## CdHgZn2Se4 (P3m1)
Stillinger-Weber (force field) results
remark: without LO-TO splitting
highest phonon wavenumber at q = 0 (without LO–TO splitting): 321 cm⁻¹

## monoclinic O7Si2SrZr (C2), biaxially strained by -1% in the (001) plane
r²SCAN results
remark: without LO-TO splitting
highest phonon wavenumber at q = 0 (without LO–TO splitting): 989 cm⁻¹

## orthorhombic Fe3O5Sr2 (Cmmm), in the Sr2Cu3O5 lattice
GGA-PBEsol results
remark: without LO-TO splitting
highest phonon wavenumber at q = 0 (without LO–TO splitting): 536 cm⁻¹

## tetragonal BiS4Tl3 (I4/mmm)
HSE results
remark: without LO-TO splitting
highest phonon wavenumber at q = 0 (without LO–TO splitting): 213 cm⁻¹

## α-quartz O2Si (P3_221), shear strain of +6.75% between the [1-100] and [0001] directions
non-SCC DFTB (tight binding) results
remark: without LO-TO splitting
highest phonon wavenumber at q = 0 (without LO–TO splitting): 1227 cm⁻¹
experiment: unstrained O2Si (P3221): highest zone-centre phonon = 1157 cm⁻¹ (1.5 K, infrared reflectivity fit)

## hexagonal Al2Pt3Sr (P6/mmm)
PET-MAD-S 1.6 (machine-learned potential) results
remark: without LO-TO splitting
highest phonon wavenumber at q = 0 (without LO–TO splitting): 378 cm⁻¹

## trigonal Mg2O4Si (P-3m1), ε_[11-20] = +3.6%, uniaxial
r²SCAN results
remark: without LO-TO splitting
highest phonon wavenumber at q = 0 (without LO–TO splitting): 979 cm⁻¹
experiment: unstrained Mg2O4Si (spinel, Fd-3m): highest zone-centre phonon = 837 cm⁻¹ (powder, micro-Raman)

## orthorhombic Ca2InNi2 (Immm)
HSE results
remark: without LO-TO splitting
highest phonon wavenumber at q = 0 (without LO–TO splitting): 200 cm⁻¹

## orthorhombic GaTi3Zn2 (Cmmm)
r²SCAN results
remark: without LO-TO splitting
highest phonon wavenumber at q = 0 (without LO–TO splitting): 278 cm⁻¹

## Sr3Zn3BiAs2H3 (R3), at 10 GPa
PET-OMat-S (machine-learned potential) results
remark: without LO-TO splitting
highest phonon wavenumber at q = 0 (without LO–TO splitting): 1276 cm⁻¹

## Ag2Cu2TiTe4 (I-42m), +0.75% biaxial strain in the (001) plane
r²SCAN results
remark: without LO-TO splitting
highest phonon wavenumber at q = 0 (without LO–TO splitting): 273 cm⁻¹

## TiNbMoCu (F-43m), +0.5% biaxial strain in the (001) plane
PET-MAD-S 1.6 (machine-learned potential) results
remark: without LO-TO splitting
highest phonon wavenumber at q = 0 (without LO–TO splitting): 237 cm⁻¹

## rhombohedral BeCl6GeK2 (R3)
r²SCAN results
remark: without LO-TO splitting
highest phonon wavenumber at q = 0 (without LO–TO splitting): 721 cm⁻¹

## rhombohedral Pb2Se4SnZn (R-3m)
PET-OMat-S (machine-learned potential) results
remark: without LO-TO splitting
highest phonon wavenumber at q = 0 (without LO–TO splitting): 157 cm⁻¹

## tetragonal MoTa5Ti2 (I4/mmm)
PET-OMAD-S (machine-learned potential) results
remark: without LO-TO splitting
highest phonon wavenumber at q = 0 (without LO–TO splitting): 229 cm⁻¹

## trigonal Hg3MgSe2Te2 (P3m1), external pressure of 8 GPa
GGA-PBEsol results
remark: without LO-TO splitting
highest phonon wavenumber at q = 0 (without LO–TO splitting): 320 cm⁻¹

## SnPtS3Se (Cm)
rVV10 results
remark: without LO-TO splitting
highest phonon wavenumber at q = 0 (without LO–TO splitting): 305 cm⁻¹

## rhombohedral Al2BaBi2O7 (R32), biaxially strained by -0.75% in the (0001) plane
r²SCAN results
remark: without LO-TO splitting
highest phonon wavenumber at q = 0 (without LO–TO splitting): 934 cm⁻¹

## monoclinic H2K2Se (C2/c)
GGA-PBEsol results
remark: doubtful: two programs disagree under PBEsol; without LO-TO splitting
highest phonon wavenumber at q = 0 (without LO–TO splitting): 3966 cm⁻¹

## tetragonal Ca3Cu2Mg (P4/mmm), biaxially strained by -1% in the (100) plane
PET-OMat-S (machine-learned potential) results
remark: without LO-TO splitting
highest phonon wavenumber at q = 0 (without LO–TO splitting): 202 cm⁻¹

## trigonal S5Se5Sn2Ti3 (P3m1), external pressure of 6 GPa
r2SCAN+D3(BJ) results
remark: without LO-TO splitting
highest phonon wavenumber at q = 0 (without LO–TO splitting): 380 cm⁻¹

## orthorhombic Ga2Ru (Fddd)
r²SCAN results
remark: without LO-TO splitting
highest phonon wavenumber at q = 0 (without LO–TO splitting): 294 cm⁻¹

## tetragonal B4GaP4Sb (I-4)
r²SCAN results
remark: without LO-TO splitting
highest phonon wavenumber at q = 0 (without LO–TO splitting): 734 cm⁻¹

## In4TeSe2S (Cm), -1.5% biaxial strain in the (100) plane
HSE06+D3(BJ) results
remark: without LO-TO splitting
highest phonon wavenumber at q = 0 (without LO–TO splitting): 291 cm⁻¹